DFT results

- Ta4NbMoC3 (P3m1): LDA (remark: doubtful: the k-mesh, or the interpolation on it, may be too coarse) density of states N(E) averaged over approximately E_F ± 0.2 eV 0.323 states/eV per atom
- tetragonal InRu2Y3 (P4/mmm): PBEsol (remark: without LO-TO splitting) top zone-centre optical mode 218 1/cm
- trigonal Se (P3121): r²SCAN+D3(BJ) total energy with respect to the C2/c structure -72.00 meV atom⁻¹
- rhombohedral Cl6CsPb2Tl (R3): TASK hole eff. mass (directional harmonic avg.) 0.413 m0
- trigonal CsIO6Sn (P312): mBEEF heat of formation -1.30 eV/atom
- orthorhombic IrNiW2 (Pmm2), [100] axis strained uniaxially by -1.5%: r2SCAN atomic volume 14.0 A^3/atom
- rhombohedral As7Ga4In3 (R3m): PBEsol (remark: without LO-TO splitting) top zone-centre optical mode 263 1/cm
- Bi2GeO5 (Cmc21), +3% biaxial strain in the (001) plane: r2SCAN atomic volume 15.4 A^3/atom; vs experimental value: unstrained Bi2GeO5 (Cmc21): volume 14.46 Å³/atom (diffraction)
- Sc3Al2N5 (R-3m): SCAN0 calculated bandgap 2.58 eV
- monoclinic O8Ta2W (Cm), (001) in-plane biaxial strain of +0.75%: PBEsol minimum optical phonon frequency ω_min at the Γ point (imaginary modes negative) -201.9 1/cm
- Al3GaN3P (Cm): HSE06 heat of formation -0.83 eV/atom
- trigonal Al6AsP3Sb2 (P3m1): r2SCAN (remark: doubtful) electron effective mass 0.25 m0
- orthorhombic BaScZn4 (Pmmm): r2SCAN bulk modulus 45 GPa
- orthorhombic Br3Cs2F3KMo (Fmm2): r2SCAN magnetization M 0.30 μB/atom
- monoclinic S4SeTeY4 (C2/m): HISS+SOC atomic volume 28.9 A^3/atom
- rhombohedral AsGeNa (R3m): PET-OMat-S (machine-learned potential) minimum optical phonon frequency ω_min at the Γ point (imaginary modes negative) 97.06 1/cm, directionally averaged lattice thermal conductivity κ_L at room temperature 3.895 W m⁻¹ K⁻¹, phonon thermal conductivity κ_ph in the plane normal to c at room temperature 5.044 W m⁻¹ K⁻¹, c-axis lattice thermal conductivity at room temperature 1.597 W m⁻¹ K⁻¹, isotropic average of the lattice thermal conductivity tensor at room temperature in the absence of isotopic disorder 3.966 W m⁻¹ K⁻¹
- rhombohedral InSiTe3 (R-3): PET-OMAD-S+D3(BJ) (machine-learned potential) bulk modulus 38 GPa
- rhombohedral CdMgSSe (R3m), (0001) in-plane biaxial strain of -1.5%: PET-OMat-S+D3(BJ) (machine-learned potential) strain-induced change in total energy 3.135 meV atom⁻¹, mean biaxial stress (tension positive) -1.320 GPa
- SnSi3Ge2N8 (Pm): PET-OMAD-S+D3(BJ) (machine-learned potential) bulk modulus 148 GPa
- orthorhombic ordered CdS0.75Te0.25 (Amm2): HSE06 calculated bandgap 1.14 eV
- tetragonal B2Ru2Tb (I4/mmm), [110] axis strained uniaxially by -1%: HSEsol atomic volume 14.4 A^3/atom
- trigonal C2Sc3 (P-3m1), pressurized to 10 GPa: HSE06 density of states N(E) averaged over approximately E_F ± 0.2 eV 0.184 states/eV per atom
- tetragonal Al2CuYZn (I4mm): MACE-MPA-0 (machine-learned potential) (remark: without LO-TO splitting) top zone-centre optical mode 282 1/cm
- Sr2Pd2Ag (Immm), +1.5% shear strain between [010] and [100]: HSE03 density of states N(E) averaged over approximately E_F ± 0.2 eV 0.286 states/eV per atom, strain-induced change in total energy 0.578 meV atom⁻¹, stress in shear 0.495 GPa
- orthorhombic CMo2Si (Pmn21): r²SCAN+SOC heat of formation -0.10 eV/atom
- cubic ordered Si0.5Ge0.5 (I213): TM (remark: doubtful: the cell isn't fully relaxed) density of states N(E) averaged over approximately E_F ± 0.4 eV 0.166 states/eV per atom
- orthorhombic ordered Mo0.25W0.75N (Amm2): HSE06 calculated bandgap 0.00 eV
- rhombohedral O2SrTl2 (R-3m): rev-vdW-DF2 (remark: doubtful: two programs disagree under rev-vdW-DF2) Poisson's ratio (Voigt–Reuss–Hill average) 0.272
- WIr (P4/nmm): PBEsol ab-plane electron-phonon resistivity at room temperature 33.24 uOhm cm, ρ_ph(300 K) along c 37.90 uOhm cm, electron-phonon mass enhancement parameter λ 0.681, electronic mean free path at room temperature 3.367 nm
- Na2HPS4 (Cm): DD-r²SCANH calculated bandgap 4.89 eV
- cubic AlO6Sr2V (Fm-3m): r2SCAN minimum optical phonon frequency ω_min at the Γ point (imaginary modes negative) 131.0 1/cm, one-third of the trace of the high-frequency dielectric tensor 5.554, static refractive index n(0) averaged over directions 2.357, birefringence Δn (n_e − n_o) 0.000
- monoclinic Al2BaO4 (C2): SCAN+rVV10 (remark: doubtful) atomic volume 14.7 A^3/atom; vs experimental value: Al2BaO4 (P6322): volume 14.82 Å³/atom (diffraction)